Task: estimate the GGA-PBEsol result for Sr2HfSnO6 (P4/mmm) (at 7.5 GPa).
Answer: atomic volume 13.0 A^3/atom

When unstrained ZnTe (sphalerite, F-43m) is measured, the band gap is 2.25 eV (at Γ).
Q: What does HSE06@PBE give for ZnTe (P63mc) (-2% biaxial strain in the (0001) plane)?
A: The calculated lowest direct bandgap is 2.245 eV.

Q: What does GGA-PBEsol give for trigonal Ce2TiO6 (P-3m1) (remark: without LO-TO splitting)?
A: The highest phonon wavenumber at q = 0 (without LO–TO splitting) is 590 cm⁻¹.

Experimentally, InN (P63mc) has a band gap of 0.7 eV (approximate).
Q: What does r²SCAN+rVV10 give for rock-salt indium(III) nitride (Fm-3m)?
A: The calculated lowest direct bandgap is 1.306 eV.

Task: estimate the CHGNet 0.3.0 (machine-learned potential) result for tetragonal YBiV2O8 (I-4m2) (+3% (110) biaxial strain).
Answer: total energy per atom referenced to zero strain 8.794 meV/atom and average in-plane stress (tensile positive) 3.275 GPa

Task: estimate the MACE-MPA-0 (machine-learned potential) result for tetragonal GaSbP2 (P-4m2).
Answer: formation enthalpy 0.02 eV per atom

Task: estimate the LAK result for MgZn2Se3 (Imm2).
Answer: electron effective mass 0.18 m0

Task: estimate the GGA-PBE result for monoclinic VAu4Cd (P2_1).
Answer: formation enthalpy 0.01 eV per atom

Q: What does LDA give for monoclinic ordered Ge0.375Si0.625 (Cm)?
A: The hole effective mass (harmonic mean over directions) is 0.169 m0.

Task: estimate the GGA-PBEsol result for orthorhombic Mg3FeF8 (Cmmm).
Answer: net spin moment 0.33 Bohr magnetons per atom

Q: What does LDA give for tetragonal Co3Pt2Ni3 (P-4m2) (+1.6% (001) biaxial strain)?
A: The a is 3.627 Å, the lattice constant c is 6.992 Å, the volumetric mass density is 13.41 g/cm^3, the ⟨d_NN⟩ is 2.514 Å, the min. Co–1NN distance is 2.508 Å and the maximum distance from Co to its first-shell neighbors is 2.565 Å.

Task: estimate the GFN1-xTB (tight binding) result for orthorhombic ordered Hf0.25Ti0.75O2 (Cmmm) (-0.75% uniaxial deformation along [010]).
Answer: total energy per atom referenced to zero strain 0.443 meV/atom and uniaxial normal stress (compression negative) -1.973 GPa

Task: estimate the r²SCAN+rVV10 result for tetragonal Nb2RuAg (P4/mmm).
Answer: DOS near E_F (about ±0.2 eV) 0.919 states/eV per atom and average electron speed at the Fermi level 3.960 10⁵ m/s

Q: What does PET-OMat-S (machine-learned potential) give for triclinic Pb5SnS4Se2 (P1)?
A: The atomic volume is 27.7 A^3/atom.

Task: estimate the GGA-PBEsol result for cubic Mg3GaC (Pm-3m).
Answer: atomic volume 16.7 A^3/atom

Task: estimate the rev-vdW-DF2 result for B2NAs (C2/m) (remark: doubtful: the cells may differ in a second way, such as a distortion that only some of them made, so their differences needn't come from the stated change).
Answer: atomic volume 10.9 A^3/atom

Q: What does SevenNet-l3i5+D3(BJ) (machine-learned potential) give for rhombohedral ordered AlP0.5Sb0.5 (R3m) (remark: without LO-TO splitting)?
A: The highest phonon wavenumber at q = 0 (without LO–TO splitting) is 395 cm⁻¹.

Q: What does GGA-PBEsol give for cubic Ru3HgC (Pm-3m) (-1% uniaxial deformation along [110])?
A: The calculated VBM–CBM gap is 0.00 eV.

Task: estimate the LDA result for orthorhombic Cu4PdNiSn2 (Pmm2) (-1% (001) biaxial strain).
Answer: calculated VBM–CBM gap 0.00 eV

Task: estimate the PET-OMat-S (machine-learned potential) result for tetragonal InGaAl2Sb4 (P-4m2).
Answer: minimum optical phonon frequency ω_min at the Γ point (imaginary modes negative) 41.34 cm⁻¹

Q: What does PET-OMat-S (machine-learned potential) give for tetragonal PdCoSi4 (P4/mmm)?
A: The bulk modulus B is 132 GPa.

Task: estimate the GGA-PBEsol result for Zr2CSn MAX phase (P63/mmc) (+0.75% biaxial strain in the (0001) plane).
Answer: DOS near E_F (about ±0.2 eV) 0.390 states/eV per atom, total energy per atom referenced to zero strain 1.333 meV/atom and average in-plane stress (tensile positive) 1.797 GPa

Q: What does WC give for monoclinic YSc2AlN4 (C2) (remark: doubtful: it includes the strain energy of another functional's geometry)?
A: The energy relative to the ordered Pmm2 structure is -36.76 meV/atom.

Q: What does GGA-PBE give for In2Ga3P5 (C2) (on the lattice of In2Ga3As5) (remark: doubtful: the gap is so narrow that the bands may be inverted)?
A: The hole effective mass (harmonic mean over directions) is 0.051 m0.

Task: estimate the PET-OMat-S (machine-learned potential) result for orthorhombic W5Ta (Cmmm).
Answer: formation enthalpy -0.04 eV per atom

In the lab, YF3 (Pnma) at ambient pressure shows a highest zone-centre phonon of 514 cm⁻¹ (295 K, polarized Raman).
Task: estimate the GGA-PBEsol result for trigonal YF3 (yttrium trifluoride) (P-3m1) (12 GPa) (remark: without LO-TO splitting).
Answer: highest phonon wavenumber at q = 0 (without LO–TO splitting) 523 cm⁻¹

Task: estimate the PBE+U result for Li2MnNiF7 (Imma).
Answer: atomic volume 11.9 A^3/atom

Q: What does r²SCAN give for orthorhombic zinc silicon nitride (Pna2_1) (5 GPa)?
A: The maximum distance from Zn to its first-shell neighbors is 2.034 Å and the volumetric change is -2.192 %.

Q: What does GGA-PBE give for B-phase vanadium dioxide?
A: The min. O–1NN distance is 1.693 Å and the maximum distance from O to its first-shell neighbors is 2.107 Å.

Q: What does PET-MAD-S 1.6 (machine-learned potential) give for monoclinic Ge4S5TeSe2 (Cm)?
A: The bulk modulus B is 52 GPa.

Q: What does GGA-PBE give for SnSi5 (P3m1) (+0.5% biaxial strain in the (0001) plane) (remark: doubtful: the gap is so narrow that the bands may be crossed or inverted)?
A: The calculated VBM–CBM gap is 0.14 eV.

Task: estimate the PET-OMAD-S (machine-learned potential) result for Ga4PAs3 (R3m) (-1.5% uniaxial strain along [0001]).
Answer: atomic volume 21.8 A^3/atom